UPb3 (Pm-3m): theory against experiment

Formation energy. In the lab it is -65.92 kJ/mol, or -0.1708 eV/atom (formation enthalpy, AuCu3 type, 298.15 K), -80.01 kJ/mol, or -0.2073 eV/atom (formation enthalpy, 298 K, direct reaction) and -71.9 kJ/mol, or -0.186 eV/atom (formation enthalpy, AuCu3 type, 298 K). Calculations give -0.139 eV/atom with DFT (r2SCAN).

Band gap. Measurements give 0 eV (a metal, no gap). Calculations give 0.00 eV with DFT (r2SCAN).

Volume. In the lab it is 27.36 Å³/atom (diffraction) and 27.49 Å³/atom (diffraction). Calculations give 28.69 Å³/atom with DFT (r2SCAN).

Density. In the lab it is 12.93 g/cm³ (L12, X-ray density, X-ray powder diffraction). Calculations give 12.44 g/cm³ with DFT (r2SCAN).